r2SCAN+D3(BJ) predicts that Sn$_3$S$_2$Se$_4$ (space group P3m1) has a lattice parameter along the a axis of 3.771 Å, a length of lattice vector c of 18.39 Å, a density ρ of 5.399 g cm⁻³, a mean nearest-neighbour distance of 2.656 Å, a shortest bond length from Sn to its first coordination sphere of 2.607 Å and a longest Sn–neighbour distance in the first coordination sphere of 2.699 Å.
When unstrained BaTiO3 (tetragonal, P4mm) is measured, the band gap is 3.3 eV. DFT (PBEsol) predicts that BaTiO$_3$ (space group Pm) (+0.5% biaxial strain parallel to (001)) (remark: doubtful) has a calculated band gap of 1.75 eV.
HSE06@PBE predicts that W$_3$MoTe$_8$ (space group P$\bar{6}$m2) (-3% biaxial strain parallel to (0001)) has a calculated minimum direct band gap of 1.508 eV.
vdW-DF2 gives NiCoPtAl$_3$ (space group P4mm) a calculated band gap of 0.00 eV.
HSE06@PBE gives Ba$_3$SnS$_5$ (space group I4/mcm) a calculated band gap of 2.70 eV.
DFT (r2SCAN) gives Ca$_2$HfZrO$_6$ (space group Fm$\bar{3}$m) a density ρ of 5.384 g cm⁻³, a mean nearest-neighbour distance of 2.214 Å, a lattice parameter along the a axis of 8.194 Å and an average distance from the Ca site to its 12 nearest neighbors of 2.897 Å.
PET-OMAD-S (machine-learned potential) gives Ag$_4$AsI (space group I4/mmm) (remark: without LO-TO splitting) a top zone-centre optical mode of 188 cm^-1.
DFT (PBEsol) gives InNbC$_2$ (space group P6$_3$mc) (+2.4% biaxial strain parallel to (11$\bar{2}$0)) (remark: doubtful) a m$_e$* of 0.68 m0.
When TaS2 (P63/mmc) is measured, the plasma energy is 2.98 eV (roughly, in the basal plane, from the integrated optical conductivity, on a single crystal). PBE+D3(BJ) predicts that 2H-TaS$_2$ (space group P6$_3$/mmc) (remark: doubtful) has a ħω_p,c of 1.470 eV and a bulk resistivity × MFP, c direction of 71.74 10⁻¹⁶ Ω m².
rSCAN predicts that GaSBr (space group Pmmn) (remark: doubtful: it includes the strain energy of another functional's geometry) has a ΔE$_f$ of -0.83 eV atom⁻¹.
Experimentally, Cr (Im-3m) has a C44 of 100.8 GPa (bcc, single crystal, 298 K), a Poisson's ratio of 0.21 (293 K), a longitudinal speed of sound of 6.65 km/s (polycrystal, 293 K), a transverse speed of sound of 4 km/s (at 293 K) and a Debye temperature of 630 K (bcc). DFT (PBEsol) predicts that Cr (space group Im$\bar{3}$m) has a c$_{44}$ of 106.0 GPa, a polycrystalline Poisson's ratio ν (Hill average) of 0.296, a polycrystalline longitudinal elastic wave velocity v$_l$ of 7.734 km s⁻¹, an isotropic aggregate V$_S$ of 4.164 km s⁻¹ and an elastic-constant Debye temperature T$_D$ of 620.1 K.
In experiments on BP (F-43m), the band gap is 2.0 eV (298 K). HSE06@PBE gives zinc-blende BP (space group F$\bar{4}$3m) a calculated band gap of 1.99 eV.